First-principles data

formula	space group	system	experiment	method	remark	result
TiMo2	No. 139	-	-	PET-OMAD-S (machine-learned potential)	-	Hill shear modulus 65.15 GPa; Young's modulus (Voigt–Reuss–Hill average) 175.5 GPa; elastic tensor component C11 318.7 GPa; elastic tensor component C12 131.2 GPa; elastic tensor component C13 132.5 GPa; elastic tensor component C33 290.8 GPa
beta-SiC	-	uniaxial strain ε = +1.5% along [111]	unstrained SiC (F-43m): volume = 10.35 Å³/atom (diffraction)	Vashishta (force field)	-	volume per atom 10 Å³ per atom
ordered Ga0.5Al0.5N	No. 123	uniaxial strain ε = -2% along [001]	-	DFT (PBEsol)	-	volume per atom 9 Å³ per atom
V	No. 229	uniaxial strain ε = +1% along [001]	unstrained V (Im-3m): volume = 13.72 Å³/atom (diffraction)	r2SCAN meta-GGA	-	volume per atom 13 Å³ per atom
Pb2Si	Fm-3m	-	-	PET-OMAD-S (machine-learned potential)	-	Hill shear modulus 5.48 GPa; Young's modulus (Voigt–Reuss–Hill average) 15.78 GPa; elastic tensor component C11 63.00 GPa; elastic tensor component C12 33.55 GPa; elastic tensor component C44 2.41 GPa; ν_VRH 0.439
Ga-I	-	-	-	r2SCAN meta-GGA	-	average DOS within approximately ±0.2 eV of the Fermi level 0.172 states/eV per atom; average Fermi velocity 8.557 10⁵ m/s; free-carrier plasma energy averaged over all directions 5.453 eV; (ρλ)_avg over directions 20.88 10⁻¹⁶ Ω m²
ordered W0.75Mo0.25	No. 221	-	-	revTPSS	-	average DOS within approximately ±0.2 eV of the Fermi level 1.275 states/eV per atom; average Fermi velocity 4.255 10⁵ m/s
Ni2Al3	No. 164	cell parameters taken from Pt2Al3	-	r2SCAN meta-GGA	-	ρλ along the c-axis 24.17 10⁻¹⁶ Ω m²
calcite-type MgCO3	-	-	-	HSE06@PBE	-	calculated direct gap E_g,dir 7.669 eV
AlB2-type YB2	P6/mmm	-	-	PW91	-	average DOS within approximately ±0.2 eV of the Fermi level 0.321 states/eV per atom; average Fermi velocity 6.025 10⁵ m/s
BaZn	No. 221	-	a = 4.09 Å (CsCl type)	r2SCAN meta-GGA	-	unit cell dimension a 4.080 Å; density 4.955 g/cm^3; mean distance to the closest neighbouring atom 3.534 Å
OsSi	P213	on the lattice of CoSi	-	PET-OMAD-S (machine-learned potential)	without LO-TO splitting	highest Γ-point phonon frequency 595 1/cm
MoTiN2	No. 160	-	-	r2SCAN meta-GGA	-	ΔH_f -0.9 eV atom⁻¹
HfSnS4	No. 82	-	-	DFT (PBE)	doubtful: it relaxed to a cell whose proportions differ from the given one's by over 8%	volume per atom 32 Å³ per atom
BaPbO3	R3m	-	BaPbO3 (C2/m): volume = 15.47 Å³/atom (diffraction)	PET-OMat-S (machine-learned potential)	-	volume per atom 16 Å³ per atom
HfNi2Si2	No. 139	-	-	WC	-	calculated band gap 0.0 eV